Computed values

DFT-HSE06 predicts that bismuth diselenide (C2/m) has a calculated band gap of 1.24 eV.

DFT-r2SCAN predicts that Hf2NiS4 (C2/m) has a calculated band gap of 0.00 eV.

DFT-r2SCAN predicts that PdFeF6 (P2/c) has a calculated band gap of 0.31 eV.

DFT-r2SCAN predicts that MgLa2As2 (P4/mbm) has a calculated band gap of 0.00 eV.

DFT-HSE06 gives HgTlLi3Se3 (P2221) a calculated band gap of 1.62 eV.

r²SCAN+U+rVV10 predicts that TcVCl6 (P-31c) has a calculated band gap of 0.79 eV.

r²SCAN+D4 gives C5H7S2Br (P-1) a calculated band gap of 2.24 eV.

DFT-r2SCAN predicts that Zn7Nb6 (R-3m) (spin-unpolarized) has a calculated band gap of 0.00 eV.

r²SCAN+rVV10 gives CsTlI4 (I4/mcm) a calculated band gap of 0.64 eV.

r²SCAN+rVV10 predicts that Mn2InO4 (Imma) has a calculated band gap of 0.58 eV.

r²SCAN+U gives TiAgCl6 (P21) a calculated band gap of 0.35 eV.

DFT-PBE predicts that VZn2O4 (Imma) has a calculated band gap of 0.14 eV.

DFT-HSE06 predicts that monoclinic Cu2SiS3 (Cc) has a calculated band gap of 2.52 eV. In the lab, Cu2SiS3 (Cc) shows a band gap of 2.56 eV (powder).

DFT-r2SCAN predicts that ZnNi2Mn2 (Imm2) has a calculated band gap of 0.00 eV.

HSE06+D3 gives Al2Mg2Te2Se3 (P-3m1) a calculated band gap of 2.54 eV.

DFT-r2SCAN predicts that URuIr2 (P4/mmm) has a calculated band gap of 0.00 eV.

DFT-HSE06 gives CdTl3F5 (P4/nmm) a calculated band gap of 3.63 eV.

DFT-r2SCAN predicts that ZnLi2Si (F-43m) has a calculated band gap of 0.40 eV.

DFT-r2SCAN gives BaRa3O4 (P63/mmc) a calculated band gap of 2.46 eV.

DFT-HSE06 gives TaTlSe3 (Pnma) a calculated band gap of 0.81 eV.

DFT-HSE06 predicts that MoSI (P21/m) has a calculated band gap of 1.44 eV.

DFT-HSE06 gives Hg2OBr (C2/c) a calculated band gap of 2.47 eV.

DFT-HSE06 gives AlNaSiS4 (I-4) a calculated band gap of 4.92 eV.

r²SCAN+U gives CdFeC2O6 (P-1) a calculated band gap of 2.84 eV.

DFT-HSE06 predicts that AlNaSe2 (I-42d) has a calculated band gap of 3.68 eV.

r²SCAN+rVV10 predicts that Sn3Bi2Sr2I10 (R-3m) has a calculated band gap of 0.30 eV.

r²SCAN+rVV10 predicts that Bi2ScLi3 (Pn-3m) has a calculated band gap of 0.87 eV.

DFT-HSE06 predicts that Na2TeO4 (Pbcn) has a calculated band gap of 3.89 eV.

DFT-r2SCAN gives GaMn3As2 (Cmcm) a calculated band gap of 0.00 eV.

DFT-r2SCAN predicts that VTiCoS4 (Imma) has a calculated band gap of 0.00 eV.

DFT-r2SCAN predicts that CsZn4SbAs2 (R-3m) has a calculated band gap of 0.00 eV.

DFT-HSE06 predicts that BeC2N2 (P-43m) has a calculated band gap of 7.83 eV.